DFT results

compound	symmetry	case	functional	remark	result	lab value
tetragonal GaIn2P3 (100) surface	I-4m2	8.1 Å thin film	HSE06@PBE	-	calculated band gap Eg 1.85 eV	-
monoclinic W3Ge2Si4 (100) surface	C2/m	11.9 Å thin film	RPBE	-	WF 4.46 eV	-
TaSiC2	P63mc	In substituting for Si, 1 in 8	PET-MAD-S 1.6 (machine-learned potential)	-	energy of substitution 1.89 eV	-
AlN	F-43m	(110) surface, 7.7 Å film	HSE06@PBE	-	calculated minimum direct energy gap 4.030 eV	AlN (F-43m): smallest direct gap 5.93 eV (film, spectroscopic ellipsometry)
GaAl2As3	C2/m	neutral As-on-Al antisite, 30-atom cell	r2SCAN	-	DOS near EF (about ±0.4 eV) 0.383 states/eV per atom	-
TiRu3O8	Immm	-	SevenNet-0 (machine-learned potential)	-	formation energy per atom -1.49 eV/atom	-
tetragonal AlInN2	I-42d	-	PW91	-	calculated minimum direct energy gap 1.443 eV	Al0.5In0.5N (alloy, wurtzite, P63mc): optical gap 2.56 eV (film, sputtered on sapphire, degenerate n-type 10^20-10^21 cm-3, Burstein-Moss shifted)
nickeline (NiAs)	-	(11-20) facet, 7.2 Å thin film	LDA	doubtful: it includes the strain energy of another functional's geometry	surface energy γ 1.28 J/m2	-